crystal	space group	experiment	functional	remark	ΔH_f [eV per atom]
Mg2Cu	Fddd	formation enthalpy = -29 kJ/mol (by calorimetry)	optB88-vdW	doubtful: it includes the strain energy of another functional's geometry	-0.13
NbO2I	Pnma	-	r2SCAN+rVV10	-	-2.37
Nb10C7	C2/m	-	DFT-PBEsol	-	-0.62
Hf2Ni3CuAl2	P3m1	-	DFT-HSE06	doubtful: it includes the strain energy of another functional's geometry	-0.59
La6PAs5	C2/m	-	GAM	doubtful: it includes the strain energy of another functional's geometry	-1.07
TaSiTe	P4/nmm	-	MS-PBEl	doubtful: it includes the strain energy of another functional's geometry	-0.33
Ta3MoC4	Pm-3m	-	DFT-r2SCAN	-	-0.51
MgHfAs2	R3m	-	PET-OMAD-S (machine-learned potential)	-	-0.75
YAl	Pm-3m	-	DFT-HSE06	doubtful: it includes the strain energy of another functional's geometry	-0.50
NaAcTe2	R-3m	-	PET-MAD-S 1.6 (machine-learned potential)	-	-1.61
SrPd4Bi2	I4/mcm	-	r2SCAN+SOC	doubtful: it includes the strain energy of another functional's geometry	-0.45
Y2C electride	-	-	PET-OMAD-S (machine-learned potential)	-	-0.33
Rb2PdSSe	Imm2	-	DFT-PBEsol	-	-0.91
Ba4Rh2AuZn	P-6m2	-	r2SCAN+rVV10	-	-0.35
Ca2Pd4InSn	P-3m1	-	r2SCAN+SOC	-	-0.73
Sr2Ni2SnSi3	Cm	-	SOGGA11	doubtful: it includes the strain energy of another functional's geometry	-0.45